Simulation summary

Q: What does AM05 give for In3BN2P2 [P3m1]?
A: The electronic DOS in a window of about ±0.2 eV centered on the Fermi energy is 0.101 states/eV per atom.

Task: estimate the MGGAC result for Ni2Cu3In5 [P3m1, trigonal].
Answer: electronic DOS in a window of about ±0.2 eV centered on the Fermi energy 0.501 states/eV per atom

Q: What does HSE06+D3(BJ) give for C9H9ClN2O2 [P-1]?
A: The theoretical band gap is 3.50 eV.

Q: What does HSE06 give for LiLuS2 [R-3m, rhombohedral] (under biaxial strain of -1.5% in the (0001) plane)?
A: The relative change in the (0001) interplanar spacing is 0.779 %.

Task: estimate the PBEsol result for HfAgZn6 [P4/mmm, tetragonal].
Answer: volume 15.1 Å^3/atom

Q: What does r2SCAN give for NiCu4 [P42/m, tetragonal]?
A: The electronic DOS in a window of about ±0.4 eV centered on the Fermi energy is 0.468 states/eV per atom.

Task: estimate the SCAN result for Mg2TiO4 [P-3m1, trigonal] (remark: doubtful: it includes the strain energy of another functional's geometry).
Answer: heat of formation -3.14 eV/atom
As measured, Mg2TiO4 (Fd-3m) has a formation enthalpy of -3.203 eV/atom (298 K).

Q: What does SG4 give for Hf2Nb3Te4 [Cm]?
A: The electronic DOS in a window of about ±0.2 eV centered on the Fermi energy is 0.432 states/eV per atom.

Q: What does r2SCAN+SOC give for Ti3TaC3 [Cmcm]?
A: The electronic DOS in a window of about ±0.4 eV centered on the Fermi energy is 0.347 states/eV per atom.

Q: What does MACE-MPA-0 (machine-learned potential) give for beta-SnS [Cmcm] (-2% biaxial strain in the (010) plane)?
A: The volume is 25.2 Å^3/atom.
In experiments on unstrained SnS (Pnma), the volume is 24.31 Å³/atom (diffraction).

Q: What does vdW-DF-cx give for Au5Zn4Pb [P4/mmm, tetragonal] (remark: doubtful: it includes the strain energy of another functional's geometry)?
A: The heat of formation is -0.18 eV/atom.

Q: What does r2SCAN give for CuPtCo2O4 [P2/c] (at 6 GPa)?
A: The volume is 9.8 Å^3/atom.

Q: What does PET-OMat-S (machine-learned potential) give for Mn3Ge [P63/mmc, hexagonal] (external pressure of 8 GPa)?
A: The volume is 11.2 Å^3/atom.

Q: What does LDA give for C10H7N3 [P-1] (+1.2% biaxial strain in the (010) plane)?
A: The theoretical direct gap Eg,dir is 2.160 eV.

Task: estimate the r2SCAN result for CdZrSi2O7 [C2] (-1.5% uniaxial strain along [100]).
Answer: volume 12.3 Å^3/atom

Q: What does MACE-MPA-0 (machine-learned potential) give for Pt4Cu3Al [I4/mmm, tetragonal]?
A: The volume is 13.9 Å^3/atom.